Computed values

| crystal | symmetry | system | functional | cell volume per atom [Å³/atom] | measured |
|---|---|---|---|---|---|
| Ca-Ru-Al compound CaRu2Al3 | P4/mmm, No. 123 | - | SevenNet-0 (machine-learned potential) | 16.7 | - |
| potassium sodium titanium fluoride (KNaTiF6) | P312, No. 149 | (10-10) plane strained biaxially by +1% | PBEsol | 16.8 | - |
| RbBrF6 | R-3m, No. 166 | - | PBEsol | 16.6 | - |
| Pd-Au compound Pd3Au | Cmmm, No. 65 | - | r2SCAN+SOC | 15.5 | - |
| hafnium zirconium indium nitride (HfZr5In3N3) | Cm, No. 8 | - | r2SCAN+rVV10+SOC | 17.2 | - |
| AsSeCl | C2/m, No. 12 | at a pressure of 2 GPa | r2SCAN+D3(BJ) | 22.9 | - |
| magnesium cadmium sulfide (Mg2Cd3S5) | R-3m, No. 166 | (10-10) plane strained biaxially by -2% | PBEsol | 18.4 | - |
| Mg-Sm-Y compound MgSm2Y | P4mm, No. 99 | - | SevenNet-l3i5 (machine-learned potential) | 30.9 | - |
| BaPbO3 | R3m | - | r2SCAN | 15.8 | BaPbO3 (C2/m): volume 15.47 Å³/atom (diffraction) |
| lithium aluminum iodide (LiAlI4) | I-4, No. 82 | - | Hartree-Fock+SOC | 52.1 | - |
| CdZn5SSe5 | Cm, No. 8 | - | AM05 | 22.9 | - |
| Pb6SnTe7 | R-3m | - | PBEsol | 33.1 | - |
| tin lead selenide (Sn2Pb3Se6) | C2, No. 5 | - | r2SCAN | 30.3 | - |
| Pb4Se2STe | Cmmm, No. 65 | - | r2SCAN | 30.0 | - |
| cadmium mercury selenide (Cd3HgSe4) | Cm, No. 8 | - | r2SCAN | 29.0 | - |
| Nb-Rh compound NbRh5 | Cmmm, No. 65 | (001) plane strained biaxially by -2.4% | r2SCAN+SOC | 13.9 | - |